First-principles data

compound, symmetry, system, method, remark, volume [Å³ per atom], expt.
Hf3TaP, Pm-3m, -, r2SCAN, -, 21.6, -
Rb4Br3I, No. 65, -, r²SCAN+SOC, -, 43.8, -
TiPd2Cu intermetallic, No. 139, -, HSE06, -, 14.1, -
Ruddlesden-Popper Fe2Sr3O6, -, -, HSE06, not the ground state, 13.9, -
indium gallium zinc oxide (InGaZnO4), No. 160, uniaxially strained by +1% along [0001], PET-OMAD-S+D3(BJ) (machine-learned potential), -, 11.6, -
VPdAl2 intermetallic, No. 123, -, vdW-DF2, -, 15.2, -
Li3SbO4, No. 218, -, MACE-MPA-0 (machine-learned potential), -, 11.6, "Li3SbO4 (P2/c): volume = 9.49 Å³/atom (293 K, diffraction)"
cadmium scandium sulfide (CdSc2S4), No. 111, -, r2SCAN, -, 26.5, -
magnesium bismuth oxide (MgBi2O6), No. 12, -, PBEsol, -, 14.2, -
ZnAg2SiSe4, No. 31, -, mBEEF, -, 24.5, -
LiAg2AsTe2Se2, No. 5, -, HSE06, -, 28.2, -
cadmium oxide (CdO), No. 216, at 12 gigapascals, WC, -, 14.7, CdO (Fm-3m) at ambient pressure: volume = 12.94 Å³/atom (diffraction)
mercury zinc sulfide (Hg3ZnS4), No. 121, -, PBEsol, -, 23.6, -
Zn3PbSe3Te, No. 156, -, BEEF-vdW, -, 28.8, -
calcium indium silicide (CaIn2Si2), No. 12, -, PBEsol, -, 23.6, -
Mo4Ag intermetallic, No. 2, -, PBEsol, -, 15.6, -
hafnium palladium zinc silicide (HfPdZnSi2), No. 119, -, r2SCAN, -, 15.2, -
TaMoPt2Al4 intermetallic, No. 47, -, r²SCAN+SOC, -, 15.2, -
Cs4TeSe, No. 123, -, vdW-DF3-opt2, -, 52.2, -
Nb2PdPt5 intermetallic, No. 21, -, PBEsol, -, 15.3, -
GaInRbCsO4, No. 82, at 3 gigapascals, r2SCAN, -, 17.8, -
NbCoSi, F-43m, -, HSE06, -, 14.4, -
hafnium zirconium titanium nitride (Hf2ZrTi3N6), No. 12, -, LDA, -, 10.3, -
cadmium zinc selenide (CdZn3Se4), No. 160, "biaxial ε∥ = -1.2%, (11-20) plane", r²SCAN+D3(BJ), -, 23.5, -